{"formula": "Na3LiFe4O8", "sg": "C2/m", "xc": "PBE+U", "largest spin moment on one atom [μB]": 4.280}
{"formula": "monoclinic strontium cobalt tungstate", "xc": "DFT-r2SCAN", "largest spin moment on one atom [μB]": 2.710, "measured": "ordered moment = 2.35 μB (powder, for Co, 4 K, neutron diffraction)"}
{"formula": "Al1 Cr1 Fe1 Sb1", "sg": "#4", "case": "+2% uniaxial strain along [001]", "xc": "optB86b-vdW", "largest spin moment on one atom [μB]": 2.194}
{"formula": "Co4 Nb1 Ti1", "sg": "#216", "xc": "DFT (LDA)", "remark": "doubtful", "largest spin moment on one atom [μB]": 0.000}